## TiLi2TeO6 in R-3, rhombohedral
r²SCAN results
mass density: 4.42 g/cm³
cohesive energy: 4.88 eV/atom

## Ni4MgLa in F-43m, cubic, H interstitial defect
r²SCAN results
binding energy of a single interstitial H atom: 0.43 eV
relaxation volume of one H interstitial: 4.4 Å³
change in total magnetic moment of the cell on adding one H atom: -0.71 μB

## WN2 in P-6m2, hexagonal
r²SCAN results
enthalpy of formation: -0.36 eV/atom

## Pt2CsSi2 in I4/mmm, tetragonal
GGA-PBE results
enthalpy of formation: -0.49 eV/atom

## Si in Al at 155 °C and +0.7 GPa
VASP (PBE) results
remark: positive pressure is hydrostatic tension
impurity–vacancy binding energy: 0.0785 eV
solute relaxation volume: -2.65 Å³
attempt frequency ν_0: 2.40 THz
log base 10 of the solute diffusivity in square centimeters per second: -14.74

## HgSb2F12 in R-3, rhombohedral
HSE results
calculated minimum direct energy gap: 5.29 eV

## orthorhombic PbSrO3
r2SCAN+rVV10 results
atomic volume: 14.6 Å3/atom
experimental value: volume = 14.54 Å³/atom (diffraction)

## CsCl-type RhY(110)
GGA-PBE results
work function φ: 3.57 eV

## Cu11V3Sb2 in P4mm, tetragonal, pH: 7
a Pourbaix diagram (r2SCAN, with tabulated energies of ions and oxides) results
energy above the Pourbaix hull at pH = 7 and E = 0 V: 0.43 eV/atom
proportion of atoms other than O and H forming aqueous or gaseous species at 0 V and pH 7: 0.0 %
volume of oxygen-bearing solid decomposition products relative to the original volume at 0 V and pH 7: 0.4

## CsRuGe in P4/nmm
GGA-PBE results
calculated band gap E_g: 0.00 eV

## Nb8K5Rb3N16 in P1, triclinic
r²SCAN results
atomic volume: 19.0 Å3/atom

## H3CO–Si–Si–NH2 dimers at −1% strain
Quantum ESPRESSO (PBE, equivalent core) results
ΔBE(Si 2p, left atom): 0.93 eV
Si 2p core-level shift of the right atom: 0.68 eV

## K2BaTe2 in P-3m1, compare: mixture
BEEF-vdW against the same mixture results
BEEF-vdW energy relative to the mixture of competing phases: 51 meV per atom

## Ga7Ni16Dy6 in Fm-3m, cubic
r²SCAN results
mass density: 9.44 g/cm³
signed distance to the hull of all other phases (positive above): 16 meV per atom
N(E_F): 0.76 per eV per atom

## AlCdAsSe in R3m, rhombohedral
DD-RSH-CAM with spin-orbit coupling results
calculated band gap E_g: 2.22 eV

## Rb2GeTeO6 in R3, rhombohedral
r²SCAN results
E_ST (hole): 1.16 eV
depth of the in-gap state of the self-trapped hole: 2.91 eV